Computed values

r2SCAN+rVV10 run on hexagonal SiC (P63/mmc, hexagonal), under 8 GPa finished: volume = 12.6 Å³/atom; vs observed: SiC (24-layer polytype, R3m) at ambient pressure: volume 10.37 Å³/atom (diffraction)
DFT-PBE run on W7Cr (C2/m) finished: volume = 15.6 Å³/atom
r2SCAN+D3(BJ) run on monoclinic TiZr2HfSe8 (P2/m, monoclinic), -0.5% (100) biaxial strain finished: volume = 24.3 Å³/atom
DFT-PBEsol run on Al3PAsSb (P3m1) finished: volume = 24.0 Å³/atom
AM05 run on tetragonal Pb2Ti2YSb (P4mm, tetragonal), under 2 GPa finished: volume = 24.7 Å³/atom
PET-OMat-S (machine-learned potential) run on trigonal Ga3P2As (P3m1, trigonal) finished: volume = 21.8 Å³/atom
DFT-r2SCAN run on monoclinic TiZr6GeO16 (C2, monoclinic) finished: volume = 11.1 Å³/atom
DFT-PBEsol run on GaAlNP (P3m1) finished: volume = 15.5 Å³/atom
PET-MAD-S 1.6 (machine-learned potential) run on monoclinic PdMgTe4 (P21/c, monoclinic), +1% (010) biaxial strain finished: volume = 27.8 Å³/atom
rev-vdW-DF2 run on hexagonal BeSnSSe (P-6m2, hexagonal), under 4 GPa finished: volume = 22.3 Å³/atom
PET-OMat-S (machine-learned potential) run on tetragonal Al3RhIr2 (P4/mmm, tetragonal) finished: volume = 13.6 Å³/atom
rev-vdW-DF2 run on tetragonal MgO (P4/mmm, tetragonal) finished: volume = 16.1 Å³/atom; vs observed: MgO (Fm-3m): volume 9.34 Å³/atom (300 K, diffraction)